First-principles data

ordered Mg0.5Zn0.5O (space group P4/mmm, tetragonal) / PBEsol / energy relative to the C2/m order: -1.171 meV/atom
AlBAs2 (space group I212121), -2% uniaxial strain along [001] / r²SCAN / lattice constant a: 5.281 Å / lattice constant b: 5.386 Å / lattice constant c: 20.04 Å / density: 4.373 g/cm³ / mean distance to the nearest neighbour: 2.195 Å / shortest distance from As to its first shell of neighbours: 2.116 Å
InLiS (space group P4/mmm) / PBE / elastic constant C13: 1.29 GPa / elastic constant C33: 121.9 GPa / elastic constant C44: 9.31 GPa / Poisson's ratio (Hill average): 0.255 / longitudinal speed of sound in a polycrystal: 3.745 km/s / transverse speed of sound in a polycrystal: 2.148 km/s
As2In4NP (space group Cm, monoclinic) / PET-OMAD-S (machine-learned potential) / lowest optical phonon at the zone centre (negative if imaginary): 34.24 cm⁻¹
ordered Ga0.5Al0.5N (space group R3m, rhombohedral), +6.75% shear, axes [11-20] and [1-100] / WC / calculated band gap: 2.4 eV
FeNiB2 (space group Pmc21), +2.25% shear strain between [001] and [010] / PBEsol / mean distance to the nearest neighbour: 1.950 Å / shortest distance from Ni to its first shell of neighbours: 2.059 Å / longest distance from Ni to its first shell of neighbours: 2.150 Å
BiClCuP (space group Pmn2_1, orthorhombic) / PBEsol / mean electron effective mass: 0.23 m_e
GaInO3 (space group P6_3/mmc, hexagonal) / HSE06 / calculated band gap: 2.9 eV; vs measured: GaInO3 (β-Ga2O3 type, C2/m): band gap 3.3 eV (approximate)
zinc silicon nitride (space group R3m, rhombohedral), -1.5% axial strain in the [11-20] direction / PBEsol / volume: 10 Å³/atom
Co2PdPtSi2 (space group P-4m2, tetragonal), +3% axial strain in the [001] direction / PBE / lattice constant a: 3.875 Å / lattice constant c: 5.623 Å / density: 9.354 g/cm³ / mean distance to the nearest neighbour: 2.363 Å / shortest distance from Pd to its first shell of neighbours: 2.504 Å / longest distance from Pd to its first shell of neighbours: 2.812 Å
Pb3CdSn2Te6 (space group Amm2), -2% biaxial strain in the (100) plane / PBE / volume: 32 Å³/atom
NbO4Ti (space group P-4m2, tetragonal) / PBE / lattice constant a: 3.481 Å / lattice constant c: 5.228 Å / density: 5.367 g/cm³ / mean distance to the nearest neighbour: 1.964 Å / shortest distance from O to its first shell of neighbours: 1.961 Å / longest distance from O to its first shell of neighbours: 1.968 Å
BaCo2O6Zr (space group P4/mmm, tetragonal) / SevenNet-0 (machine-learned potential) / bulk modulus: 135 GPa
wurtzite zinc telluride (space group P6_3mc, hexagonal) / TPSS / formation energy: -0.4 eV/atom; vs measured: ZnTe (cubic, F-43m): formation enthalpy -120 kJ/mol
ordered GaTe0.5Se0.5 (space group R3m, rhombohedral) / HSE06@PBE / calculated smallest direct gap: 0.725 eV; vs measured: GaTe0.5Se0.5 (alloy, monoclinic, C2/m): band gap 1.8 eV (nanostructure, photoluminescence)
Ti3V2N5 (space group R-3m), +1% uniaxial strain along [0001] / PBEsol (remark: doubtful) / density of states within about 0.2 eV of the Fermi level: 0.499 states/eV per atom / energy relative to the unstrained cell: 1.139 meV/atom
AlH6LiNa2 (space group Fm-3m, cubic), +1% axial strain in the [110] direction / PET-OMAD-S (machine-learned potential) / volume: 10 Å³/atom
Fe2MnNi7Pt2 (space group Pmmm, orthorhombic), -1% axial strain in the [001] direction / PET-OMat-S (machine-learned potential) / volume: 12 Å³/atom
2H-SSeW / PBE+D3(BJ) / calculated band gap: 0.8 eV; vs measured: SSeW (P3m1): optical gap 1.84 eV (film, 1 layer, photoluminescence band centre)
LN-type zinc tin trioxide / PBEsol / lattice constant a: 5.286 Å / lattice constant c: 14.03 Å / density: 6.812 g/cm³ / mean distance to the nearest neighbour: 2.010 Å / shortest distance from Sn to its first shell of neighbours: 2.051 Å / longest distance from Sn to its first shell of neighbours: 2.113 Å; vs measured: a = 5.262, c = 14.003 Å (powder)
O8Si3W (space group C2, monoclinic) / PET-OMAD-S (machine-learned potential) / volume: 16 Å³/atom
SrTiO3 (space group P63/mmc), +2% uniaxial strain along [1-100] / MACE-MPA-0+D3(BJ) (machine-learned potential) / energy relative to the unstrained cell: 1.499 meV/atom / uniaxial stress, positive in tension: 3.264 GPa
La4NiO8Pd (space group C2/m, monoclinic) / HSE06 (remark: not the ground state) / largest spin moment on one atom: 1.665 μB
Ir4Li2ScTa (space group R-3m, rhombohedral) / MACE-MPA-0 (machine-learned potential) / formation energy: -0.6 eV/atom
ordered Cd0.5Hg0.5Se (space group P4/mmm, tetragonal) / r²SCAN / volume: 23 Å³/atom
wurtzite AlSb (space group P63mc) / RPBE+D3 / volume: 30 Å³/atom; vs measured: AlSb (F-43m): volume 28.86 Å³/atom (diffraction)
ordered Hf0.5Zr0.5O2 (space group P-4m2, tetragonal), +1% axial strain in the [110] direction / SCAN (remark: doubtful) / hole mass (harmonic mean over directions): 1.512 m_e
C2HfN4NbTa4 (space group P3m1, trigonal) / rSCAN / density of states within about 0.4 eV of the Fermi level: 0.443 states/eV per atom
trigonal Te (space group P3121) / PBE / volume: 35 Å³/atom; vs measured: volume 33.94 Å³/atom (diffraction)
GaIn5P5Sb (space group P3m1, trigonal) / RPBE / volume: 28 Å³/atom
CdZrCSe (space group P3m1) / PET-OMAD-S+D3(BJ) (machine-learned potential) / lowest optical phonon at the zone centre (negative if imaginary): 64.44 cm⁻¹
ordered Hg0.5Zn0.5Se0.5Te0.5 (space group Pmm2, orthorhombic) / PET-OMat-S (machine-learned potential) (remark: without LO-TO splitting) / highest zone-center phonon frequency: 168 cm-1